Task: estimate the MS-PBEl result for BGe2P (I-42d).
Answer: ΔHf 0.0 eV atom⁻¹

Task: estimate the PET-OMAD-S (machine-learned potential) result for Sc2MoAlGa2 (C2/m).
Answer: ΔHf -0.5 eV atom⁻¹

Q: What does PET-MAD-S 1.6 (machine-learned potential) give for V6MoW3 (Amm2)?
A: The ΔHf is -0.1 eV atom⁻¹.

Task: estimate the r2SCAN+SOC result for Ti2Au2CuZnAl2 (P-4m2, tetragonal) (remark: doubtful: it includes the strain energy of another functional's geometry).
Answer: ΔHf -0.4 eV atom⁻¹

Q: What does DFT (PBEsol) give for SrZrBi2O8 (C2/m, monoclinic) (remark: doubtful: it relaxed to a cell whose proportions differ from the given one's by over 8%)?
A: The ΔHf is -1.8 eV atom⁻¹.

Q: What does SG4 give for Mg6In2N (Fm-3m)?
A: The ΔHf is -0.3 eV atom⁻¹.

Q: What does DFT (LDA) give for SrCaSn2O6 (Imm2) (remark: doubtful: it includes the strain energy of another functional's geometry)?
A: The ΔHf is -2.6 eV atom⁻¹.

Task: estimate the DFT (r2SCAN) result for CaAl4 (I4/mmm, tetragonal).
Answer: ΔHf -0.2 eV atom⁻¹

Q: What does DFT (r2SCAN) give for SiO2 (Cc, monoclinic)?
A: The ΔHf is -3.0 eV atom⁻¹.
Measurements on it find a formation enthalpy of -907.4 kJ/mol (298.15 K, assessed thermochemical data).

Task: estimate the DFT (PBEsol) result for Rb4SSe (P4/mmm, tetragonal).
Answer: ΔHf -1.0 eV atom⁻¹

Q: What does hybrid DFT (HSE06) give for Ti2VGe6 (C222, orthorhombic)?
A: The ΔHf is -0.3 eV atom⁻¹.

Task: estimate the RPA@r2SCAN result for CaMgF4 (I4_1/a, tetragonal).
Answer: ΔHf -4.0 eV atom⁻¹

Task: estimate the mBEEF result for Ca4PSbBr2 (P2/m, monoclinic).
Answer: ΔHf -1.6 eV atom⁻¹

Q: What does hybrid DFT (HSE06) give for HfPtRhIn (F-43m, cubic)?
A: The ΔHf is -1.0 eV atom⁻¹.

Task: estimate the hybrid DFT (HSE06) result for RbVOBr2Cl2 (C2, monoclinic) (remark: doubtful: it relaxed to a cell whose proportions differ from the given one's by over 8%).
Answer: ΔHf -1.6 eV atom⁻¹

Task: estimate the revTPSS result for CsKPt3Se4 (Fmm2, orthorhombic).
Answer: ΔHf -0.6 eV atom⁻¹

Task: estimate the DFT (r2SCAN) result for RhSi2 (Fm-3m, cubic).
Answer: ΔHf -0.5 eV atom⁻¹

Task: estimate the rev-vdW-DF2 result for Al2GaSb3 (R3, rhombohedral) (remark: doubtful: it includes the strain energy of another functional's geometry).
Answer: ΔHf -0.1 eV atom⁻¹

Q: What does BLYP give for AuCu (I4_1/amd, tetragonal)?
A: The ΔHf is 0.0 eV atom⁻¹.
Experimentally, AuCu (phase not stated) has a formation enthalpy of -4.46 kcal/mol (298.15 K).

Task: estimate the DFT (PBEsol) result for LiCo2Si (Fm-3m, cubic).
Answer: ΔHf -0.5 eV atom⁻¹

Task: estimate the rSCAN result for Tl2ZrCl4Br2 (C2/m, monoclinic) (remark: doubtful: it includes the strain energy of another functional's geometry).
Answer: ΔHf -1.7 eV atom⁻¹

Task: estimate the hybrid DFT (HSE06) result for CaSnZnSb2 (Cmc21).
Answer: ΔHf -0.4 eV atom⁻¹

Task: estimate the r2SCAN+D3(BJ)-ATM result for Zr4Ta4ZnAu3 (I4mm, tetragonal).
Answer: ΔHf -0.3 eV atom⁻¹

Q: What does DFT (PBEsol) give for SrLiSi (P6_3/mmc, hexagonal)?
A: The ΔHf is -0.2 eV atom⁻¹.

Task: estimate the SCAN result for InScCu4 (F-43m) (remark: doubtful: it includes the strain energy of another functional's geometry).
Answer: ΔHf -0.3 eV atom⁻¹

Task: estimate the DFT (PBEsol) result for AlNbO4 (I4_1md, tetragonal).
Answer: ΔHf -2.8 eV atom⁻¹

Q: What does DFT (PBEsol) give for TaCo (Cmcm, orthorhombic)?
A: The ΔHf is -0.3 eV atom⁻¹.

Q: What does DFT (LDA) give for cooperite (PtS)?
A: The ΔHf is -0.5 eV atom⁻¹.
When it is measured, the formation enthalpy is -81.6 kJ/mol (cooperite).

Q: What does MACE-MPA-0 (machine-learned potential) give for VNi2Zn (P4/mmm, tetragonal)?
A: The ΔHf is -0.2 eV atom⁻¹.

Task: estimate the TPSS result for CuGaAl (F-43m, cubic).
Answer: ΔHf -0.1 eV atom⁻¹

Task: estimate the r2SCAN+rVV10 result for Sc3Co6CdIn2 (C2/m, monoclinic).
Answer: ΔHf 0.0 eV atom⁻¹

Q: What does MACE-MPA-0 (machine-learned potential) give for Pt3Si2 (R-3m, rhombohedral)?
A: The ΔHf is -0.4 eV atom⁻¹.